GeSb2S4 (R3m), -0.5% uniaxial strain along [0001] | PW91 (remark: doubtful: the gap is so narrow that the bands may be crossed or inverted) | computed band gap: 0.13 eV
WZ gallium monoarsenide, +1% isotropic strain within the (10-10) plane | PBEsol+D3 (remark: without LO-TO splitting) | highest zone-center phonon: 268 cm⁻¹; vs experiment: GaAs (P63mc): highest zone-centre phonon = 267 cm⁻¹ (nanostructure, Raman scattering at room temperature)
GeSb2S2Te2 (Cm) | LAK (remark: doubtful: it includes the strain energy of another functional's geometry) | formation energy: -0.05 eV per atom
ordered AlP$_{0.375}$As$_{0.625}$ (#8), ordered, space group Cm, 33% unlike pairs | WC (remark: doubtful: it includes the strain energy of another functional's geometry) | formation energy: -0.50 eV per atom